Computed values

cubic Na6O2IBr (Fm-3m) by HSE → calculated band gap 3.53 eV
trigonal Sc3Cs2O2N2 (P-3m1) by r2SCAN+rVV10 → bulk modulus 17 GPa
monoclinic VNi15Si8O32 (Cm) by r2SCAN+U → magnetic moment 0.00 μB/atom
triclinic FeSi22O48P (P1) by r²SCAN → volume 12.7 Å³/atom
orthorhombic BaSc2Se4 (barium scandium selenide) (Pnma) by HSEsol → calculated band gap 1.62 eV
hcp magnesium metal, (0001) face by r²SCAN → work function 3.81 eV [expt.: work function 3.86 eV (hcp, (0001) face)]
Ti4Sb2S11 (P-1) by HSE → calculated band gap 0.68 eV
trigonal GeSi8C9 (P3m1) by r²SCAN → electronic permittivity by r2SCAN 6.71
Ba2Mo2O4(OH)F7 (P1) by r²SCAN → formation energy -2.90 eV/atom
monoclinic Bi2Cr5O18 (bismuth chromium oxide) (C2) by r2SCAN+rVV10 → exfoliation energy 17.4 meV/Å²
Bi4Si3O12 (I-43d), (100) surface by r²SCAN (remark: perhaps lowered by a distortion) → surface energy 0.99 J/m2
orthorhombic CdMgAgTlSe4 (P222_1), (010) face by r²SCAN → ionization potential 5.20 eV
trigonal Li2Pt2Ti2O9 (lithium platinum titanium oxide) (P-3c1) by r²SCAN → bulk modulus 120 GPa
AuAlTe2 (Ibam), interstitial H by r2SCAN+rVV10 (remark: in a cell of 8 atoms) → volume that one added H atom takes up -4.4 Å³
Co2SbAs (P-6m2), (10-11) surface by r²SCAN (remark: on the second side of (10−11), nearest to Co) → barrier to splitting gaseous H2 in r2SCAN 0.04 eV
cubic BiBO3 (bismuth orthoborate) (P2_13) by DD-RSH-CAM with spin-orbit coupling → calculated excess of the least direct gap over the band gap by DD-RSH-CAM 0.32 eV
orthorhombic FePtSi (iron platinum silicide) (Pnma) by a learned potential, on a structure that the potential relaxed and DFT didn't → volume by a learned potential, on a structure that it relaxed and DFT didn't 13.28 Å³ per atom, formation energy by a learned potential, on a structure that it relaxed and DFT didn't -0.412 eV per atom, energy above rivals by a learned potential, on a structure that it relaxed and DFT didn't 61 meV per atom
monoclinic K2B3N4H (P2_1/c) by HSE → calculated least direct gap 3.27 eV
trigonal Mg3Ga10As12 (magnesium gallium arsenide) (P3m1) by r²SCAN → volume 23.0 Å³/atom
cubic In (indium) (P4_132) by r2SCAN+rVV10 → bulk modulus 40 GPa [expt.: In (I4/mmm): bulk modulus 41.8 GPa (synchrotron powder X-ray diffraction to 56 GPa)]
orthorhombic W8MnAl intermetallic (Cmmm) by r²SCAN → bulk modulus 259 GPa
monoclinic SiHSeF (Pm), gap: HSE06 by the Bethe-Salpeter equation (on r2SCAN's bands, from HSE06's gap) → photon energy of the first bright exciton (counted from HSE06's gap) 3.67 eV
monoclinic Sn5Ni4CoZr3Sc2 (C2), (221) face by r²SCAN → surface energy 1.70 J/m2
rhombohedral Sc6V13C18 (scandium vanadium carbide) (R-3), H interstitial defect by r²SCAN → binding energy of one added H atom 1.18 eV, volume that one added H atom takes up 0.4 Å³, change of the cell's net moment with one H atom added 0.00 μB
tetragonal CuGaAlO4 (copper gallium aluminum oxide) (P4_122), (110) face by r2SCAN+U → surface energy 1.30 J/m2
cubic MnHf2N4 (manganese hafnium nitride) (Fd-3m) by r²SCAN → calculated band gap 0.00 eV
hexagonal ScCl2 (scandium dichloride) (P6_3/mmc) by r2SCAN+D4 → barrier to sliding 0.76 meV/Å², barrier to sliding, at the harder gap if there are two 0.76 meV/Å²
Zr4Ta9C11 (P1), dilute Cu solute by r²SCAN → heat of solution of Cu 2.76 eV, heat of solution of Cu at saturation 2.76 eV, change of volume by one atom of Cu 8.0 Å³, excess of the heat at saturation over that from the element 0.00 eV
MgPdS (F-43m) by HSE → calculated band gap 0.00 eV
monoclinic Al3ZnGeN5 (Cm) by HSE → calculated least direct gap 4.34 eV
K2VO(P2O7) (P212121) by derived from the filling of voids (a learned potential's choice of filling) → capacity on filling it with Li 82 mAh/g
tetragonal HfRuIrIn intermetallic (P4_2/mmc) by r²SCAN → shear modulus 105 GPa, Young's modulus 271 GPa